Calculated properties

## MgZn3Si2S8 (space group R-3m)
hybrid DFT (HSE06) results
calculated energy band gap: 1.67 eV

## cubic ordered Ba₀.₂₅Ca₀.₇₅O (space group No. 221)
AM05 results
calculated energy band gap: 2.23 eV

## triclinic CaPtSe₆ (space group No. 2), lattice fixed to that of BaPtSe₆
HSEsol results
calculated energy band gap: 1.06 eV

## orthorhombic ordered BaS₀.₂₅Se₀.₇₅ (space group No. 65), ε_biax = +2.4% in the (100) plane, all other strains zero
hybrid DFT (HSE06) results
calculated energy band gap: 2.91 eV

## trigonal WV₃N₄ (space group No. 156)
DFT-PBEsol results
calculated energy band gap: 0.00 eV

## TiVO4 (space group Pnc2)
DFT (LDA) results
calculated energy band gap: 0.00 eV

## Mo3Pt2Cu3 (space group P-4m2)
BEEF-vdW results
calculated energy band gap: 0.00 eV

## BaVPO6 (space group P312), on the lattice of BaVAsO6
DFT-PBEsol results
calculated energy band gap: 1.22 eV

## monoclinic SrGaTaSe₅ (space group No. 15)
M05-2X results
calculated energy band gap: 2.46 eV

## orthorhombic WAlO₄ (space group No. 65), (001)-plane biaxial strain: +2%
hybrid DFT (HSE06) results
calculated energy band gap: 0.00 eV

## γ-InSe (space group R3m), -3% uniaxial strain along [1-100], other dimensions held
GW (G0W0 from HSE06) results
calculated energy band gap: 1.82 eV
lab value: unstrained InSe (γ, R3m): band gap = 1.25 eV (single crystal, 298 K, PL peak energy, exfoliated multilayer flake about 20 nm thick, photoluminescence)

## monoclinic ordered Cd₂Sn₀.₅Si₀.₅O₄ (space group No. 10)
DFT (r2SCAN) results
calculated energy band gap: 1.27 eV

## trigonal BaSc₃Al₈ (space group No. 156)
hybrid DFT (HSE06) results
calculated energy band gap: 0.00 eV

## cubic RbNa₂Bi (space group No. 225)
hybrid DFT (HSE06) results
calculated energy band gap: 0.40 eV

## orthorhombic ScPO₄ (space group No. 65)
DSH results
calculated energy band gap: 4.48 eV
lab value: ScPO4 (I41/amd): optical gap = 7.0 eV (single crystal, excitonic)

## tetragonal BaO2 (space group I4/mmm)
GLLB-SC results
calculated energy band gap: 5.37 eV

## cubic Ra₂YAsO₆ (space group No. 225)
DFT-PBEsol results
calculated energy band gap: 3.24 eV

## zinc-blende AlAs (space group No. 216), +3% axial strain in the [110] direction
LAK results
calculated energy band gap: 1.96 eV
lab value: unstrained AlAs (F-43m): band gap = 2.16 eV

## orthorhombic SrMgZn₂F₈ (space group No. 65)
TASK results
calculated energy band gap: 7.46 eV

## monoclinic Al₂Si₂S₅O (space group No. 8)
HISS results
calculated energy band gap: 3.38 eV

## Pb4S3Te (space group Cmmm)
revM06 results
calculated energy band gap: 2.07 eV

## chalcopyrite MgSiAs₂, ε_biax = +1.6% in the (100) plane, all other strains zero
DFT (r2SCAN) results
calculated energy band gap: 1.61 eV
lab value: unstrained MgSiAs2 (I-42d): band gap = 1.83 eV

## tetragonal Nb₄N₅ (space group No. 87), [100] axis strained by +1.5%, remaining dimensions unchanged
DFT (LDA) results
calculated energy band gap: 0.00 eV

## tetragonal LaTiCu₂Ga (space group No. 119)
HISS results
remark: doubtful: it relaxed to a cell whose proportions differ from the given one's by over 8%
calculated energy band gap: 0.00 eV